At the r2SCAN with spin–orbit coupling level, electrons in Cu3AsSe4 in I-42m (remark: The undoped crystal's own electrons and holes change the coefficient by 10 μV/K or more up to 10²¹ per cm³ at 300 K, up to 10²¹ at 600 K and up to 10²¹ at 900 K, and the second set's often at heavier doping and lower temperature too. Those values, of which some even have their sign reversed, hang on the overlap, and on giving electrons and holes the same relaxation time. r2SCAN can close a real gap. HSE06 gives these bands no gap) shows a thermoelectric power (TEP) at 600 K with doping of 1e+18 per cubic centimetre of 35 μV K⁻¹, a thermoelectric power (TEP) at 600 K with doping of 1e+19 per cubic centimetre of 35 μV K⁻¹, a thermoelectric power (TEP) at 600 K with doping of 1e+20 per cubic centimetre of 34 μV K⁻¹ and a thermoelectric power (TEP) at 600 K with doping of 1e+21 per cubic centimetre of 10 μV K⁻¹. At the r2SCAN+U level, Na2Ni(SeO4)2·2H2O in P-1 shows a Na RMS displacement per axis at 0 K of 0.073 Å, a Ni RMS displacement per axis at 0 K of 0.043 Å, a H RMS displacement per axis at 0 K of 0.133 Å, a Se RMS displacement per axis at 0 K of 0.038 Å and an O RMS displacement per axis at 0 K of 0.064 Å. At the r2SCAN with spin–orbit coupling level, negative charge carriers (e⁻) in La2N2Se in C2/c (remark: The undoped crystal's own electrons and holes change the coefficient by 10 μV/K or more up to 10¹⁹ per cm³ at 900 K, and the second set's often at heavier doping and lower temperature too. Those values hang on the gap, and on giving electrons and holes the same relaxation time. r2SCAN usually makes a gap too narrow. HSE06 gives these bands a gap of 1.28 eV) shows a thermoelectric power (TEP) at 300 K with doping of 1e+18 per cubic centimetre of -427 μV K⁻¹, a thermoelectric power (TEP) at 300 K with doping of 1e+19 per cubic centimetre of -242 μV K⁻¹, a thermoelectric power (TEP) at 300 K with doping of 1e+20 per cubic centimetre of -145 μV K⁻¹ and a thermoelectric power (TEP) at 300 K with doping of 1e+21 per cubic centimetre of -89 μV K⁻¹. At the r2SCAN and HSE06 level, Cu3O2(AsO4) in Cmc21 (remark: signs depend on the cell's orientation) shows a piezoelectric coefficient e15 of -0.01 C m⁻², a piezoelectric coefficient e24 of 0.01 C m⁻², a piezoelectric coefficient e31 of 0.71 C m⁻², a piezoelectric coefficient e32 of 0.12 C m⁻² and a piezoelectric coefficient e33 of 0.66 C m⁻². At the r2SCAN with spin–orbit coupling level, RbAgF3 in I4/mcm (remark: The undoped crystal's own electrons and holes change the coefficient by 10 μV/K or more up to 10²¹ per cm³ at 300 K, up to 10²¹ at 600 K and up to 10²¹ at 900 K, and the second set's often at heavier doping and lower temperature too. Those values, of which some even have their sign reversed, hang on the overlap, and on giving electrons and holes the same relaxation time. r2SCAN can close a real gap. HSE06 gives these bands no gap) shows an undoped Seebeck coefficient at 300 K in the density-of-states scattering model of 12 μV K⁻¹, an undoped Seebeck coefficient at 600 K in the density-of-states scattering model of 24 μV K⁻¹ and an undoped Seebeck coefficient at 900 K in the density-of-states scattering model of 25 μV K⁻¹. At the r2SCAN level, Tb2SnS5 in Pbam (temp. 600 K) shows a lattice thermal conductivity along the a axis within a single 100 nm grain of 1.1 W/(m K), a lattice thermal conductivity κL of an individual 100 nm crystallite along the b axis of 1.4 W/(m K) and a c-axis lattice thermal conductivity of a single 100 nm grain of 2.0 W/(m K). According to r2SCAN+rVV10, MgHg2Se2S in Cmc21 has a shortest Mg–S bond length of 2.44 Å, a shortest Hg–S bond length of 2.57 Å and a shortest Mg–Se bond length of 2.57 Å. At the r2SCAN+U+rVV10 level, RbMn2Cl5 in Cmcm (at 300 K) shows a 3rd-order/2nd-order force ratio in percent for thermal displacements with classical statistics of 24, a 100 × τ_4ph⁻¹/τ_total⁻¹ for heat-carrying modes of 14 and a percentage contribution of tunneling to thermal conductivity of 27. According to r2SCAN with spin–orbit coupling, negative charge carriers (e⁻) in Ca2GaNbO6 in C2/m has a thermoelectric power (TEP) at 600 K with doping of 1e+18 per cubic centimetre of -732 μV K⁻¹, a thermoelectric power (TEP) at 600 K with doping of 1e+19 per cubic centimetre of -534 μV K⁻¹, a thermoelectric power (TEP) at 600 K with doping of 1e+20 per cubic centimetre of -340 μV K⁻¹ and a thermoelectric power (TEP) at 600 K with doping of 1e+21 per cubic centimetre of -170 μV K⁻¹. At the r2SCAN level, ScGaTeO6 in P-31c shows a Sc RMS displacement per axis at 298 K of 0.065 Å, a Ga RMS displacement per axis at 298 K of 0.063 Å, a Te RMS displacement per axis at 298 K of 0.051 Å and an O RMS displacement per axis at 298 K of 0.070 Å. When LaCuSb2 (P4/nmm) is measured, the superconducting temperature is 1 K (by resistivity, magnetisation and heat capacity, on a single crystal). At the r2SCAN level, LaCuSb2 in P4/nmm shows a total e–ph coupling constant of 0.52, a relative contribution of the three lowest phonon branches to λ of 38 %, a critical temperature for superconductivity of 0.72 K, a Tc (anisotropic) of 1.2 K, a Tc (McMillan) of 0.87 K and an Allen–Dynes Tc of 0.89 K. In experiments on Ag2SO4 (Fddd), the refractive index is 1.758. At the r2SCAN level, orthorhombic Ag2SO4 in Fddd shows an optical dielectric constant of 3.35, an ε0 − ε∞ of 7.44, an index of refraction (n) of 1.83, a n_max − n_min of 0.034, a sub-bandgap reflectance of 0.086 and an electronic polarizability of 10.0 Å³ per formula unit.